DFT results

compound & space group & system & theory & remark & result & lab value \\
\hline
YScO$_3$ & Pm$\bar{3}$m, #221 & - & DFT (PBE) & - & energy relative to the P3m1 phase 395.2 meV/atom & - \\
CaFe$_2$Te$_4$ & Imma, #74 & - & MACE-MPA-0 (machine-learned potential) & doubtful: it relaxed to a cell whose proportions differ from the given one's by over 8% & bulk modulus 39 GPa & - \\
SnSiC$_2$ & P3m1, #156 & - & PET-OMAD-S (machine-learned potential) & - & mean atomic volume 13.1 A^3/atom & - \\
ZrTi$_3$S$_8$ & P$\bar{4}$m2, #115 & - & GFN1-xTB (tight binding) & doubtful: it relaxed to a cell whose proportions differ from the given one's by over 8% & lowest q = 0 optical phonon frequency ν$_{opt}$ (minus sign if imaginary) -93.62 cm⁻¹ & - \\
Pb$_2$ZnF$_6$ & I4/mmm, #139 & - & rVV10 & - & lowest q = 0 optical phonon frequency ν$_{opt}$ (minus sign if imaginary) -47.07 cm⁻¹ & - \\
Al$_4$PSb$_3$ & Pmm2, #25 & biaxial ε$_∥$ = +2%, (001) plane & MACE-MPA-0+D3(BJ) (machine-learned potential) & - & strain energy per atom 5.029 meV/atom; ⟨σ$_∥$⟩ (tension positive) 1.493 GPa & - \\
Ta4Nb2C3N3 & P-62m & - & DFT (r2SCAN) & doubtful: it includes the strain energy of another functional's geometry & formation enthalpy -0.85 eV atom⁻¹ & - \\
IrCoSi2 & P21 & +1% biaxial strain in the (001) plane, other dimensions held & PW91 & - & calculated electronic band gap 0.00 eV & - \\
paraelectric LiNbO$_3$ & R$\bar{3}$c, #167 & - & SevenNet-l3i5 (machine-learned potential) & - & formation enthalpy -2.45 eV atom⁻¹ & LiNbO3 (hexagonal, R3c): formation enthalpy -1365.2 kJ/mol (298 K) \\
alpha-cristobalite SiO$_2$ & P4$_1$2$_1$2, #92 & - & PET-MAD-S 1.6 (machine-learned potential) & - & energy relative to the Pna21 phase 0.730 meV/atom & - \\
Tl3VSe4 & I-43m & - & DFT (PBE) & without LO-TO splitting & ω$_{max}$(Γ) 361 cm⁻¹ & highest zone-centre phonon 366 cm⁻¹ (at 300 K, by Raman spectroscopy) \\
In$_3$AlNSb$_3$ & Pmm2, #25 & - & AM05 & - & average DOS within approximately ±0.2 eV of the Fermi level 0.214 states/eV per atom & - \\